{"formula": "CuI", "sg": "P4/nmm", "case": "+2% uniaxial strain along [110]", "xc": "LDA (VWN)", "calculated band gap Eg [eV]": 1.3, "measured": "unstrained CuI (F-43m): band gap = 3.0 eV (approximate)"}
{"formula": "WVSe4", "case": "2D sheet", "xc": "HSE03", "total magnetic moment per atom [μB per atom]": 0.2}
{"formula": "MgAg5P", "sg": "P4/mmm", "xc": "PET-OMat-S (machine-learned potential)", "C44 [GPa]": 22.43, "VRH Poisson's ratio": 0.369, "longitudinal sound velocity vl (polycrystalline) [km s⁻¹]": 3.707, "aggregate shear-wave velocity VS [km s⁻¹]": 1.688, "Debye temperature ΘD from the average sound velocity [K]": 214.3}
{"formula": "SnMoO5", "sg": "P21/m", "case": "-0.8% biaxial strain in the (001) plane", "xc": "rev-vdW-DF2", "remark": "doubtful", "hole eff. mass (directional harmonic avg.) [mₑ]": 2.961}
{"formula": "orthorhombic Si2CN4", "sg": "#41", "case": "-2% (001) biaxial strain", "xc": "DFT (PBEsol)", "remark": "doubtful", "hole eff. mass (directional harmonic avg.) [mₑ]": 2.333}
{"formula": "hexagonal Co2Ti2GeSi", "sg": "#174", "case": "under uniaxial strain of -1.5% in the [0001] direction", "xc": "DFT (PBEsol)", "volume per atom [Å3/atom]": 13}
{"formula": "orthorhombic Zr2SiGeO8", "sg": "#47", "case": "ε_biax = -1.5% in the (010) plane, all other strains zero", "xc": "RPBE", "calculated smallest direct gap [eV]": 1.663}
{"formula": "HfTiN2", "sg": "P-6m2", "xc": "PET-OMAD-S (machine-learned potential)", "lowest zone-centre optic mode frequency (negative when imaginary) [cm^-1]": 184.3}
{"formula": "orthorhombic Ti2ZrHfSe8", "sg": "#35", "xc": "SevenNet-0+D3(BJ) (machine-learned potential)", "formation energy [eV per atom]": -1.1}
{"formula": "Sr2CP2Cl2", "sg": "C2/m", "case": "-3% biaxial strain in the (001) plane", "xc": "PW91", "lowest zone-centre optic mode frequency (negative when imaginary) [cm^-1]": 49.79}
{"formula": "Mo2SeS3", "case": "2D sheet, under an in-plane biaxial strain of +1.6%", "xc": "DFT (PBE)", "hole eff. mass (directional harmonic avg.) [mₑ]": 2.400, "strain energy per atom [meV per atom]": 6.801, "average in-plane stress σ2D (+ tensile, − compressive) [N/m]": 2.349}
{"formula": "NbWMo5", "sg": "Fmm2", "case": "-0.8% uniaxial strain along [001]", "xc": "DFT (PBE)", "near-Fermi-level density of states (DOS, window half-width ≈ 0.2 eV) [states/eV per atom]": 0.526}
{"formula": "monoclinic In3P2As", "sg": "#9", "xc": "DFT (PBEsol)", "remark": "doubtful: the gap is so narrow that the bands may be inverted", "conduction-band effective mass [mₑ]": 0.02}
{"formula": "orthorhombic Pt3Fe3ScP4", "sg": "#38", "case": "in the ferromagnetic phase", "xc": "DFT (PBEsol)", "total magnetic moment per atom [μB per atom]": 0.1}
{"formula": "NaCa2Ta3O10", "sg": "P4/mmm", "xc": "DFT (PBE)", "volume per atom [Å3/atom]": 14}
{"formula": "GaS (gallium monosulfide)", "case": "2D sheet", "xc": "HSE03", "ionisation energy [eV]": 6.7}
{"formula": "CaC2", "sg": "P-1", "case": "started as P-1 (form 2)", "xc": "DFT (PBEsol)", "volume per atom [Å3/atom]": 16, "measured": "CaC2 (Pn-3m): volume = 15.68 Å³/atom (diffraction)"}
{"formula": "marcasite FeS2", "sg": "Pnnm", "case": "+3% biaxial strain in the (001) plane", "xc": "r2SCAN meta-GGA", "hole eff. mass (directional harmonic avg.) [mₑ]": 0.865, "strain energy per atom [meV per atom]": 24.77, "half-trace of the in-plane stress tensor (compression negative) [GPa]": 9.531}
{"formula": "trigonal AlGaInSb3", "sg": "#156", "case": "under uniaxial strain of +1.5% in the [1-100] direction", "xc": "DFT (PBEsol)", "calculated band gap Eg [eV]": 0.0}
{"formula": "orthorhombic NbScLa2", "sg": "#25", "xc": "vdW-DF-cx", "formation energy [eV per atom]": 0.4}
{"formula": "3C-carborundum", "xc": "MEAM (force field)", "relative energy vs. the R3m polymorph [meV per atom]": -387.1}
{"formula": "W4S7Se", "sg": "P3m1", "case": "+1.6% biaxial strain in the (0001) plane", "xc": "GFN1-xTB (tight binding)", "volume per atom [Å3/atom]": 18}
{"formula": "Pb2ZrTaO6", "sg": "P4/mmm", "case": "-0.75% biaxial strain in the (001) plane", "xc": "DFT (PBEsol)", "near-Fermi-level density of states (DOS, window half-width ≈ 0.2 eV) [states/eV per atom]": 0.431, "strain energy per atom [meV per atom]": 2.158, "half-trace of the in-plane stress tensor (compression negative) [GPa]": -2.986}
{"formula": "Ge11Si", "sg": "Cm", "case": "-1% biaxial strain in the (010) plane", "xc": "GFN1-xTB (tight binding)", "calculated band gap Eg [eV]": 0.0}
{"formula": "tetragonal SnZnBeGeP4", "sg": "#82", "case": "shear strain of +0.75% between the [001] and [110] directions", "xc": "DFT-LDA", "hole eff. mass (directional harmonic avg.) [mₑ]": 0.216}
{"formula": "TaNb3N4", "sg": "Pmm2", "case": "-3% uniaxial strain along [010]", "xc": "HSE06@PBE", "calculated band gap Eg [eV]": 0.9}
{"formula": "orthorhombic Co2Mn2N", "sg": "#65", "xc": "PW91", "total magnetic moment per atom [μB per atom]": 1.4}
{"formula": "rhombohedral Cu2Ni2Co", "sg": "#160", "xc": "r2SCAN meta-GGA", "lattice parameter a [Å]": 2.477, "unit cell dimension c [Å]": 30.81, "density [g cm⁻³]": 9.236, "average nearest-neighbor distance [Å]": 2.466, "minimum first-shell distance around Cu [Å]": 2.477, "maximum distance from Cu to its first-shell neighbors [Å]": 2.548}
{"formula": "monoclinic MoWNb2S8", "sg": "#8", "case": "-3.6% (100) biaxial strain", "xc": "PBE+D3(BJ)", "lattice parameter a [Å]": 12.01, "b-axis length [Å]": 3.115, "unit cell dimension c [Å]": 10.82, "density [g cm⁻³]": 5.994, "average nearest-neighbor distance [Å]": 2.399, "minimum first-shell distance around Mo [Å]": 2.392}
{"formula": "trigonal Zn2CdS2Se", "sg": "#156", "xc": "TASK", "conduction-band effective mass [mₑ]": 0.22}
{"formula": "ScInAl2N4", "sg": "P2/m", "case": "+2% biaxial strain in the (001) plane", "xc": "HSE06 hybrid DFT", "calculated band gap Eg [eV]": 3.0}
{"formula": "tetragonal NiCo2Si6", "sg": "#139", "case": "under uniaxial strain of +2% in the [100] direction", "xc": "MACE-MPA-0 (machine-learned potential)", "volume per atom [Å3/atom]": 13}